First-principles data

With HSE06@PBE, we obtain for the (100) t-ZrO₂ surface (5.4 Å film) an electron affinity of 1.52 eV. In the lab, ZrO2 (phase not stated) shows an electron affinity of 2.5 eV.
Calculations on the (010) SnSiO₄ surface (space group Cmmm, #65) (6.4 Å film) with GGA-PBE yield an electron affinity of 5.59 eV.
Calculations on an ultrathin sheet of BiSb₃Se₂Te₄ (space group Cm, #8) (2 layers) with PBEsol+D3(BJ) yield an electron affinity of 4.50 eV.
Calculations on the (112̄0) delafossite RhCuO₂ surface (space group R3̄m, #166) (6.1 Å film) with r²SCAN yield an electron affinity of 4.38 eV.
Calculations on the (112̄0) AlIn₂As₂Sb surface (space group P3m1, #156) (8.6 Å film) with GGA-PBE yield an electron affinity of 3.89 eV.
Calculations on the neutral Va_S defect in a sheet of MoS₂ (36-atom cell) with AM05 yield an electron affinity of 4.65 eV.
Calculations on the neutral Va_Te defect (site 5 of 5) in a sheet of Bi₃SbSeTe₅ (20-atom cell) with WC (remark: doubtful) yield an electron affinity of 4.57 eV.
With r²SCAN, we obtain for the (100) Mg₂Ge₃O₈ surface (space group C2/m, #12) (14.6 Å film) an electron affinity of 1.68 eV.
Calculations on the (010) monoclinic HfO₂ surface (space group P2₁/c, #14) (5.2 Å film) with GGA-PBE yield an electron affinity of 1.98 eV. When HfO2 (phase not stated) is measured, the electron affinity is 2.7 eV.
Calculations on an ultrathin sheet of HgCd₂Cl₆ (space group C2/m, #12) (2 layers) with DFT-LDA yield an electron affinity of 5.04 eV.
Calculations on the Mo_W defect in a sheet of WS₂ (1 in 12) with HSE03 yield an electron affinity of 3.95 eV.
Calculations on the (001) surface plane of clausthalite (PbSe) (12.4 Å film) with GGA-PBE yield an electron affinity of 3.49 eV. When PbSe (Fm-3m) is measured, the electron affinity is 4.2 eV.
Calculations on the (110) zinc-blende MgO surface (11.2 Å film) with HSE06@PBE yield an electron affinity of 2.26 eV. When MgO (Fm-3m) is measured, the electron affinity is 1.2 eV.
With TPSS, we obtain for the (110) zinc-blende HgSe surface (8.9 Å film) an electron affinity of 4.71 eV.
With GGA-PBEsol, we obtain for a sheet of TlIn2I3 an electron affinity of 2.78 eV.
With GGA-PBEsol, we obtain for the (112̄0) Sr₂OS surface (space group R3̄m, #166) (4.0 Å film) an electron affinity of 1.94 eV.
With r²SCAN, we obtain for the (100) rutile TiO₂ surface (9.2 Å film) an electron affinity of 5.18 eV. In experiments on TiO2 (rutile, P42/mnm), the electron affinity is 3.9 eV (approximate).
Calculations on the (100) surface of rutile SnO2 (space group P42/mnm) (12.1 Å film) with r²SCAN yield an electron affinity of 6.28 eV. As measured, SnO2 (P42/mnm) has an electron affinity of 5 eV.
Calculations on the (112̄0) ZnMgSe₂ surface (space group P3m1, #156) (6.2 Å film) with PBE+D3(BJ) yield an electron affinity of 3.20 eV.
With r2SCAN+D3(BJ), we obtain for the (100) surface plane of low cristobalite (SiO₂) (7.6 Å film) an electron affinity of 1.95 eV. In experiments on SiO2 (phase not stated), the electron affinity is 0.9 eV.
With GGA-PBE, we obtain for a (110) film of ScAlN2 (about 8 Å thick ({100} on the underlying cubic axes)) an electron affinity of 2.20 eV.
With rev-vdW-DF2, we obtain for the (100) BaClBr surface (space group P4/nmm, #129) (12.3 Å film) an electron affinity of 2.81 eV.
Calculations on an ultrathin sheet of InSe (space group R3m, #160) (3 layers) with DFT-LDA yield an electron affinity of 4.90 eV. In the lab, InSe (layered, R3m) shows an electron affinity of 4.45 eV (few layers).
Calculations on the (001) InI surface (space group Cmcm, #63) (7.0 Å film) with BLYP yield an electron affinity of 3.20 eV.
Calculations on the (010) Al₃GaIn₂P₃As₃ surface (space group Cm, #8) (18.2 Å film) with PBEsol+D3(BJ) yield an electron affinity of 4.18 eV.
Calculations on the (101) YOCl surface (space group P4/nmm, #129) (6.6 Å film) with SCAN yield an electron affinity of 1.71 eV.
Calculations on the (010) surface of InGaN2 (space group Pmc21) (5.8 Å film) with PW91 yield an electron affinity of 4.07 eV.
Calculations on the N_O defect in a sheet of Tl₂O (11.1% N) with HSE06@PBE yield an electron affinity of 4.03 eV.
Calculations on the (010) ZnMgO₂ surface (space group C2/m, #12) (4.5 Å film) with GGA-PBE yield an electron affinity of 4.36 eV.
With revPBE, we obtain for an ultrathin sheet of Pt₃Se₄S₂ an electron affinity of 4.15 eV.
Calculations on the (100) BiSrO₂I surface (space group Cmcm, #63) (8.8 Å film) with HSEsol yield an electron affinity of 4.39 eV.
With r²SCAN, we obtain for the (001) α-Ti₃O₅ surface (4.9 Å film) an electron affinity of 3.60 eV.